Computed values

With optB88-vdW, we obtain for ordered SnS1.5Se0.5 (space group Pmc21, #26) a calculated Eg^dir of 0.801 eV.
With HSE06@PBE, we obtain for the (111) surface of Cs2SnI6 (space group Fm-3m) (13.9 Å film) a calculated Eg^dir of 1.205 eV.
In the lab, bulk GaP (F-43m) shows a smallest direct gap of 2.78 eV (E0 end point of the alloy series). With PBE+D3, we obtain for the (110) surface of zinc-blende GaP (space group F-43m) (15.4 Å film) a calculated Eg^dir of 1.752 eV.
Calculations on a sheet of ZnI2O6 (space group P3) (2 layers) with PBE+D3 yield a calculated Eg^dir of 2.953 eV.
In the lab, bulk SiO2 (P42/mnm) shows an optical gap of 8.75 eV (single crystal, 290 K, optical absorption threshold). Calculations on the (110) surface plane of β-cristobalite silica (space group I-42d, #122) (12.5 Å thick film) with PBE0@PBE yield a calculated Eg^dir of 6.374 eV.
With PBEsol, we obtain for the (010) surface of SnSi5 (space group Imm2) (17.8 Å film, hydrogen-capped) a calculated Eg^dir of 0.413 eV.
Calculations on the (11-20) surface plane of Al1 In1 Mg1 O4 (space group R3m, #160) (8.2 Å thick film) with PBEsol yield a calculated Eg^dir of 1.920 eV.
Calculations on the (010) surface plane of Al1 B3 N2 P2 (space group Cm, #8) (6.1 Å thick film) with HSE06@PBE yield a calculated Eg^dir of 2.056 eV.
Calculations on the (001) surface plane of Al1 N3 Sc2 (space group I4/mmm, #139) (13.1 Å thick film) with LDA (remark: doubtful: the gap is so narrow that the bands may be crossed or inverted) yield a calculated Eg^dir of 0.030 eV.
Calculations on the (100) surface of LaZnSbO (space group P4/nmm) (8.4 Å film) with HSEsol yield a calculated Eg^dir of 1.184 eV.
Calculations on FeAs2 (space group Pnnm) with LDA yield a calculated Eg^dir of 0.443 eV.
When bulk AlN (hexagonal, P63mc) is measured, the band gap is 5.9 eV (293 K). Calculations on the (10-10) surface of wurtzite AlN (space group P63mc) (16.2 Å film) with HSE06@PBE yield a calculated Eg^dir of 4.159 eV.
As measured, bulk ZnO (wurtzite, P63mc) has a band gap of 3.37 eV (bulk). Calculations on the (10-10) surface plane of wurtzite zinc oxide (14.0 Å thick film) with PBEsol yield a calculated Eg^dir of 0.794 eV.
In the lab, bulk Cd1 Mo1 O6 Te1 (tetragonal, P-421m) shows a band gap of 3.59 eV. With rev-vdW-DF2, we obtain for a two-dimensional structure of Cd1 Mo1 O6 Te1 (space group P-421m, #113) (2-layer) a calculated Eg^dir of 3.134 eV.
With PBEsol, we obtain for Ag1 Al3 Cu2 O6 (space group C2/m, #12) a calculated Eg^dir of 2.156 eV.
With PBE0@PBE, we obtain for ordered SbCl1.5I1.5 (space group P31m, #157) a calculated Eg^dir of 3.612 eV.
As measured, Al1 Ga1 O3 (alloy, R-3c) has a band gap of 6.45 eV (film, XPS energy-loss onset). With HSE06@PBE, we obtain for the (0001) surface plane of Al1 Ga1 O3 (space group R-3, #148) (17.7 Å thick film) a calculated Eg^dir of 5.602 eV.
With WC, we obtain for anti-K2NiF4-type Ca4As2O a calculated Eg^dir of 1.437 eV.
With PBE+D3(BJ), we obtain for a two-dimensional structure of ordered BiSbSe1.5Te1.5 (space group Pm, #6) (2-layer) a calculated Eg^dir of 0.418 eV.
With HSE06, we obtain for the (11-20) surface plane of Al1 Ga1 N1 P1 (space group P3m1, #156) (3.5 Å thick film) a calculated Eg^dir of 3.369 eV.
In the lab, bulk MgF2 (P42/mnm) shows a band gap of 12.4 eV (reflectance). Calculations on the (001) surface plane of sellaite (magnesium fluoride) (6.0 Å thick film) with HSE06@PBE yield a calculated Eg^dir of 8.435 eV.
In experiments on bulk SnS2 (P-3m1), the smallest direct gap is 2.88 eV (optical measurement). With PBE+D3, we obtain for a two-dimensional structure of 4H-tin disulfide (space group P63mc, #186) (3-layer) a calculated Eg^dir of 1.614 eV.
With r2SCAN, we obtain for the (111) surface plane of antifluorite lithium oxide (8.0 Å thick film) a calculated Eg^dir of 3.396 eV.
Experimentally, bulk HgTe (F-43m) has a band gap of 0 eV (a semimetal, at an unstated temperature). Calculations on the (10-10) surface plane of cinnabar-type mercury telluride (17.8 Å thick film) with HSE06@PBE yield a calculated Eg^dir of 1.343 eV.
With HSE06, we obtain for the (11-20) surface plane of Hg3 S2 Te1 (space group P3m1, #156) (8.8 Å thick film) a calculated Eg^dir of 1.434 eV.
When GeP (C2/m) is measured, the band gap is 0.9 eV. With HSE06, we obtain for GeP (germanium phosphide) (space group C2/m, #12) a calculated Eg^dir of 0.918 eV.
Measurements on bulk CdS (sphalerite, F-43m) find a band gap of 2.42 eV (298 K). With HSE06, we obtain for the (110) surface plane of zinc blende cadmium sulfide (8.3 Å thick film) a calculated Eg^dir of 2.736 eV.
With HSE06@PBE, we obtain for the (001) surface plane of InCl (indium(I) chloride) (space group Cmcm, #63) (11.3 Å thick film) a calculated Eg^dir of 2.491 eV.
With HSE06@PBE, we obtain for the (010) surface plane of Ge2 N2 O1 (space group Cc, #9) (5.4 Å thick film) a calculated Eg^dir of 4.093 eV.
Calculations on the (11-20) surface of Si3C (space group P3m1) (8.4 Å film) with r2SCAN yield a calculated Eg^dir of 0.599 eV.
Calculations on the (11-20) surface plane of As2 Ga2 In1 Sb1 (space group P3m1, #156) (10.7 Å thick film) with HSE06 yield a calculated Eg^dir of 1.306 eV.
Calculations on the (010) surface plane of ordered AlAs0.75Sb0.25 (space group Cm, #8) (8.2 Å thick film) with HSE06@PBE yield a calculated Eg^dir of 1.985 eV.